Computed values

* barium fluoride (P-62m, #189): GGA-PBEsol lowest zone-centre optic mode frequency (negative when imaginary) 42.68 cm⁻¹, ⟨ε∞⟩ 2.648, isotropically averaged refractive index n(λ → ∞) 1.627, extraordinary minus ordinary refractive index -0.015; vs experimental value: BaF2 (Fm-3m): electronic permittivity 2.16, refractive index 1.472 (powder, at 589 nm, grain immersion)
* Cs2Y2MgCdSe6 (Amm2, #38): PET-MAD-S 1.6 (machine-learned potential) mean atomic volume 31.9 Å3/atom
* monoclinic zirconium molybdate (C2/c, #15), -1.5% strain applied along the [001] axis: r²SCAN (remark: without LO-TO splitting) highest optical phonon frequency at Γ 1024 cm⁻¹
* Pb4Hg2Se5Te (P-3m1, #164): GGA-PBEsol E_form -0.38 eV atom⁻¹
* Al2Ni3As (R-3m): LDA (remark: doubtful: the average over energy may be far from the value at the Fermi level itself, and can even change the other way) average DOS within approximately ±0.2 eV of the Fermi level 0.433 states/eV per atom
* MgHfAuZn (F-43m, #216): MS2 mean atomic volume 17.5 Å3/atom
* Y5Co4Cu (P4/mmm, #123): PET-OMat-S (machine-learned potential) K0 82 GPa
* Hf2ZrNbN4 (P-6m2): PET-MAD-S 1.6 (machine-learned potential) C44 156.9 GPa, Poisson's ratio (Hill) 0.193, longitudinal wave speed cL in a polycrystal 6.565 km/s, polycrystalline transverse sound velocity 4.048 km/s, Debye temperature (elastic) 590.6 K
* AuSnBi (P3m1): v2-sregTM average DOS within approximately ±0.2 eV of the Fermi level 0.461 states/eV per atom, average Fermi velocity 10.77 10⁵ m/s
* Ba4ZnCd (P2/m, #10): r²SCAN calculated density 4.423 g/cc, average nearest-neighbour interatomic distance 3.564 Å, mean interatomic distance between zinc and its 8 nearest neighbouring atoms 3.565 Å, mean interatomic distance between cadmium and its 8 nearest neighbouring atoms 3.565 Å
* Cd3HgTe4 (R3m, #160), +0.75% strain applied along the [1-100] axis: HSE average strain perpendicular to the loading direction -0.242 %
* BaSrCu2S2F2 (P4mm, #99): PET-MAD-S 1.6 (machine-learned potential) C44 36.32 GPa, Poisson's ratio (Hill) 0.302, longitudinal wave speed cL in a polycrystal 4.542 km/s, polycrystalline transverse sound velocity 2.418 km/s, Debye temperature (elastic) 307.8 K